Calculated properties

YZnNiSn2 (space group I-4m2) by DFT-HSE06 (remark: without LO-TO splitting) => highest zone-center phonon 211 cm⁻¹
Pb2SnS3 (space group Immm), +1.5% biaxial strain in the (010) plane by PET-MAD-S 1.6 (machine-learned potential) => volume 26.8 Å³ per atom
AgNb2B6 (space group P6/mmm) by PET-OMAD-S (machine-learned potential) => formation energy -0.27 eV per atom
AgCNS (space group R3m), uniaxial [1-100] strain of +0.5% by MACE-MPA-0 (machine-learned potential) => volume 23.3 Å³ per atom; vs experimental value: unstrained AgCNS (C2/c): volume = 17.71 Å³/atom (diffraction)
PdPtGe2 (space group Pmn21) by DFT-HSE06 => calculated band gap 0.00 eV
RbKIn2PbSn (space group Imm2) by DFT-r2SCAN => highest zone-centre vibration of the computed cell 138.2 cm⁻¹, energy of mixing from Rb2In2PbSn and K2In2PbSn in the P4mm structure 1.666 meV/atom
AuCdAlTe3 (space group Cm) by HISS => calculated band gap 1.11 eV
Ca2PtO4 (space group Cmmm) by r2SCAN+D3(BJ)-ATM (remark: without LO-TO splitting) => highest zone-center phonon 545 cm⁻¹
MoV2S6 (space group R-3), uniaxial [11-20] strain of +2.4% by r2SCAN+rVV10 => density of states within about 0.2 eV of the Fermi level 0.615 states/eV per atom, energy relative to the unstrained cell 5.024 meV/atom, uniaxial stress, positive in tension 3.741 GPa
YNbP2 (space group R-3m) by PBEsol+DMFT => largest lasting moment of a d shell in the paramagnet 0.146 μB, largest instantaneous moment of a d shell 1.753 μB, mass enhancement of the quasiparticles 1.117
ScZrP2 (space group R-3m) by DFT (LDA) => density of states within about 0.2 eV of the Fermi level 0.395 states/eV per atom, mean Fermi velocity 6.099 10⁵ m/s
TaIrGe (space group P-6m2) by MACE-MPA-0 (machine-learned potential) => volume 15.5 Å³ per atom
PdIrGe (space group P63mc) by DFT-HSE06 => formation energy -0.41 eV per atom
stannite Cu2CdSiTe4, (001)-plane biaxial strain: +1.5%, cell clamped out of plane by DFT-r2SCAN => energy relative to the unstrained cell 4.475 meV/atom, mean in-plane stress, positive in tension 1.650 GPa
RbAg3Te2 (space group P-3m1) by DFT-HSE06 => formation energy -0.47 eV per atom
W3TiC4 (space group P-6m2) by WC => density of states within about 0.2 eV of the Fermi level 0.383 states/eV per atom, spin polarisation near the Fermi level 17.80 %, largest spin moment on one atom 0.255 μB